First-principles data

| compound | space group | system | experiment | functional | remark | result |
|---|---|---|---|---|---|---|
| ordered Hf0.5Ti0.5Si2 | Amm2, No. 38 | +1.5% isotropic strain within the (001) plane | - | PW91 | - | electronic density of states near the Fermi level (within about 0.2 eV) 0.261 states/eV per atom; E_strain 6.314 meV per atom; average in-plane normal stress (+ tensile, − compressive) 4.229 GPa |
| tetragonal spinel ZnV2O4 | - | - | - | DFT-r2SCAN | - | theoretical band-gap energy 0.00 eV |
| TiTaNb2Co8 | R3m, No. 160 | - | - | PET-OMat-S (machine-learned potential) | - | heat of formation -0.21 eV atom⁻¹ |
| SnGe2Si3N8 | Pm, No. 6 | +2.4% isotropic strain within the (010) plane | - | DFT-r2SCAN | - | E_strain 17.47 meV per atom; average in-plane normal stress (+ tensile, − compressive) 9.645 GPa |
| BaSrZr2O6 | Amm2 | -2.4% uniaxial strain along [001] | - | DFT (LDA) | - | mh* (harmonic average over directions) 1.191 m_0 |
| ordered W0.5Mo0.5O3 | P21/m, No. 11 | - | - | DFT-PBE | - | V/N 14.5 Å³ per atom |
| ordered MoS1.75Se0.25 | P3m1, No. 156 | - | - | GFN1-xTB (tight binding) | doubtful: it relaxed to a cell whose proportions differ from the given one's by over 8% | mh* (harmonic average over directions) 1.097 m_0 |
| cubic BaSnO3 | Pm-3m, No. 221 | - | smallest direct gap 3.5 eV (single crystal, onset of direct absorption, approximate, ellipsometry) | GW (G₀W₀@PBE) | - | theoretical Eg^dir 2.603 eV |
| PbCaZr2O6 | P4/mmm, No. 123 | - | - | rev-vdW-DF2 | doubtful | electron effective mass m* 0.71 m_0 |
| zinc-blende InSb | - | - | volume 34.12 Å³/atom (diffraction) | DFT-PBE | - | V/N 36.5 Å³ per atom |
| MnPSe3 | - | isolated sheet | - | DFT-PBEsol | not the ground state | net spin moment 0.90 Bohr magnetons per atom |
| Cd | R-3m, No. 166 | - | - | PET-MAD-S 1.6 (machine-learned potential) | doubtful: it relaxed to a cell whose proportions differ from the given one's by over 8% | energy relative to hcp 5.24 meV per atom |
| MgCd2ZnO4 | Amm2 | -2.4% biaxial strain in the (001) plane | - | DFT-PBEsol | - | lattice parameter a 3.289 Å; b lattice parameter 6.561 Å; cell parameter along the c axis 10.14 Å; ρ 5.745 g/cm^3; mean nearest-neighbour distance 2.024 Å; min. O–1NN distance 1.970 Å |
| ordered Mg0.25Zn0.75O | Amm2, No. 38 | - | Mg0.25Zn0.75O (alloy, P63mc): band gap 3.83 eV (film, optical absorption) | HSE06@PBE | - | theoretical Eg^dir 2.994 eV |
| ZrMoMnOs | I-4m2, No. 119 | - | - | DFT (LDA) | doubtful: it includes the strain energy of another functional's geometry | heat of formation 0.04 eV atom⁻¹ |
| TiO2-II | Pbcn | -1% uniaxial strain along [010] | unstrained TiO2 (P42/mnm): volume 10.38 Å³/atom (diffraction) | PET-MAD-S 1.6 (machine-learned potential) | - | V/N 10.2 Å³ per atom |
| In4Ga4SSe7 | P3m1, No. 156 | +1.5% isotropic strain within the (0001) plane | - | r2SCAN+D3(BJ) | - | electron effective mass m* 0.15 m_0 |
| V2NbMoO8 | Cmmm, No. 65 | - | - | DFT-PBEsol | - | longest V–neighbour distance in the first coordination sphere 1.957 Å |
| Co3NiGeSi3 | Pm | - | - | PW91 | - | heat of formation -0.39 eV atom⁻¹ |
| rock-salt NaBr | Fm-3m, No. 225 | +4.5% isotropic strain within the (001) plane | unstrained NaBr (Fm-3m): volume 26.64 Å³/atom (diffraction) | PW91 | - | V/N 29.2 Å³ per atom |
| ordered In0.5Al0.5P | P-4m2, No. 115 | [110] axis strained uniaxially by +1% | In0.5Al0.5P (zincblende random alloy, F-43m): smallest direct gap 2.6 eV (film, low-temperature optical absorption) | MS2 | - | theoretical band-gap energy 1.82 eV |
| Ga3AlSb2As2 | Pmm2 | +2% biaxial strain in the (100) plane | - | DFT-r2SCAN | - | V/N 26.6 Å³ per atom |
| HfTaMoC3 | P3m1, No. 156 | under +4.5% shear between [1-100] and [11-20] | - | optB88-vdW | - | theoretical band-gap energy 0.00 eV |
| Hf2CS MAX phase | P63/mmc, No. 194 | - | - | PET-OMAD-S (machine-learned potential) | - | V/N 14.5 Å³ per atom |
| O3-NaScO2 | - | [0001] axis strained uniaxially by +1.2% | - | PET-MAD-S 1.6+D3(BJ) (machine-learned potential) | - | lowest zone-center optical phonon frequency (negative if imaginary) 175.0 cm^-1 |
| ordered Si0.25Ge0.75O2 | Immm, No. 71 | +1.5% isotropic strain within the (001) plane | - | MACE-MPA-0 (machine-learned potential) | - | E_strain 8.129 meV per atom; average in-plane normal stress (+ tensile, − compressive) 9.072 GPa |
| GeSb2SeTe3 | - | isolated sheet, εxx = +2%, other strain components zero, x ∥ shortest lattice vector | - | DFT-PBE | doubtful | E_vac − E_CBM 5.34 eV |
| InGa4AlP6 | P3m1, No. 156 | - | - | DFT-r2SCAN | - | ρ 3.966 g/cm^3; mean nearest-neighbour distance 2.379 Å; lattice parameter a 3.895 Å; cell parameter along the c axis 19.32 Å; average distance from the P site to its 4 nearest neighbors 2.397 Å |
| TaHfN2 | P4/mmm, No. 123 | - | - | SCAN | doubtful: it includes the strain energy of another functional's geometry | heat of formation -1.43 eV atom⁻¹ |
| LiLaRu2O6 | P4/mmm, No. 123 | pressurized to 10 GPa | - | PET-OMat-S (machine-learned potential) | - | V/N 11.5 Å³ per atom |
| fcc Pd | - | (001) in-plane biaxial strain of -3%, no out-of-plane cell relaxation | - | MACE-MPA-0 (machine-learned potential) | - | E_strain 29.21 meV per atom; average in-plane normal stress (+ tensile, − compressive) -11.04 GPa |
| Sr2AsH | P4/mmm | - | - | PET-MAD-S 1.6 (machine-learned potential) | - | Voigt–Reuss–Hill shear modulus 28.27 GPa; isotropic Young's modulus in the Voigt–Reuss–Hill (VRH) scheme 68.00 GPa; C11 80.54 GPa; C12 27.35 GPa; C13 8.23 GPa; C33 94.43 GPa |